green phase BaYb2CuO5 | r2SCAN+D4 | computed energy gap 0.27 eV
GdPd3 in Pm-3m | PBE+D3 | volume per atom 17.1 Å3/atom; vs measured: volume = 16.98 Å³/atom (diffraction)
alpha-zinc molybdenum oxide | r2SCAN0 | volume per atom 14.2 Å3/atom; vs measured: volume = 14.27 Å³/atom (diffraction)
Cd4P2I3 in Pbca | revTPSS | a-axis lattice constant 12.620 Å | unit-cell edge length b 13.023 Å | c 12.742 Å; vs measured: a = 12.654, b = 12.89, c = 12.725 Å (diffraction, on the paper's own axes)